DFT results

| Crystal | Space group | Case | experimental value | Theory | Remark | Result |
|---|---|---|---|---|---|---|
| PbO | P6₃mc, hexagonal | - | PbO (P4/nmm): smallest direct gap = 2.84 eV (300 K, optical absorption) | hybrid DFT (HSE06) | - | calculated minimum direct band gap 2.832 eV |
| Mg₂AgH₅ | Cmcm, orthorhombic | - | - | DFT-PBEsol | - | volume per atom 10.6 Å^3/atom |
| Zn2STe | I-42d | - | - | CHGNet 0.3.0 (machine-learned potential) | - | volume per atom 25.1 Å^3/atom |
| ordered SnTaTe₀.₂₅Se₀.₇₅ | I4mm, tetragonal | - | - | r2SCAN+SOC | - | DOS within ~0.4 eV of EF 0.407 states/eV per atom |
| In | R-3m, rhombohedral | - | In (I4/mmm): volume = 26.14 Å³/atom (diffraction) | DFT-PBEsol | - | volume per atom 31.6 Å^3/atom |
| Co₈NiAg | P3m1, trigonal | - | - | rMS-RPBEl | - | DOS within ~0.2 eV of EF 0.670 states/eV per atom; near-EF spin polarization -57.76 %; largest atomic spin magnetic moment 1.805 Bohr magnetons |
| MnZn₃Pt₁₂ | Im-3m, cubic | - | - | DFT (r2SCAN) | - | bulk modulus B0 233 GPa |
| Co₃Ni | I4/mmm, tetragonal | - | - | DFT (LDA) | - | net magnetic moment μ 1.36 Bohr magnetons per atom |
| CaCoNiPb2 | P42/mmc | - | - | DFT (r2SCAN) | - | DOS within ~0.2 eV of EF 0.568 states/eV per atom; near-EF spin polarization -9.44 %; largest atomic spin magnetic moment 1.667 Bohr magnetons |
| WIr₃Ni₄ | I4/mmm, tetragonal | - | - | DFT-PBEsol | - | volume per atom 12.5 Å^3/atom |
| Sr₂CoH₅ | I4mm, tetragonal | - | - | MACE-MPA-0 (machine-learned potential) | - | lowest optical phonon frequency at Γ (imaginary shown as negative) 129.6 1/cm |
| LiRuPb₂O₆ | R3, rhombohedral | - | - | AM05 | doubtful: it includes the strain energy of another functional's geometry | E_form -1.26 eV per atom |
| ZrSnPtS₆ | P3m1, trigonal | -0.5% (0001) biaxial strain | - | rev-vdW-DF2 | - | electron effective mass 0.53 mₑ |
| MoNi3Cu4 | P-4m2 | - | - | DFT-PBEsol | - | net magnetic moment μ 0.00 Bohr magnetons per atom |
| As₂S₂Se | R3m, rhombohedral | - | - | vdW-DF | - | orientationally averaged effective hole mass (harmonic average) 0.593 mₑ |
| C₁₄H₁₈Br₂At₂N₂ | P-1, triclinic | [100] axis strained uniaxially by +0.75% | - | PET-MAD-S 1.6 (machine-learned potential) | - | E_strain 0.012 meV per atom; σ_uniaxial (tensile > 0) 0.030 GPa |
| AgBSe₂ | C2/c, monoclinic | - | - | DFT-PBEsol | - | bulk modulus B0 55 GPa |
| Mn₃Se₄ | P6₃/m, hexagonal | spins antiparallel between neighbouring (0001) planes | - | SCAN | - | net magnetic moment μ 0.00 Bohr magnetons per atom |
| Fe₅Si | P4/mmm, tetragonal | - | - | r2SCAN+rVV10 | - | E_form -0.11 eV per atom |
| SnGeSe2 | Pm | +1.5% uniaxial strain along [010], other dimensions held | - | DFT (LDA) | - | orientationally averaged effective hole mass (harmonic average) 0.390 mₑ |
| ordered Sn₀.₅Ge₀.₅Se₂ | P-42c, tetragonal | - | - | TASK | - | orientationally averaged effective hole mass (harmonic average) 0.457 mₑ |
| NaLuTe₂ | P-6m2, hexagonal | - | - | PET-OMAD-S (machine-learned potential) | - | E_form -0.92 eV per atom |
| MgSc3Ru6Ni2 | R3m | - | - | SOGGA11 | - | DOS within ~0.4 eV of EF 0.894 states/eV per atom |
| CrOCl | - | sheet, +1% in-plane uniaxial strain perpendicular to the shortest lattice vector | - | DFT (r2SCAN) | - | lattice parameter along the a axis 3.185 Å; unit cell dimension b 3.907 Å; average nearest-neighbor distance ⟨dNN⟩ 2.107 Å; geometric thickness (center to center of the outermost atoms) 5.063 Å; smallest first-neighbour distance of chlorine 2.325 Å; first-shell Cl bond distance (max.) 2.325 Å |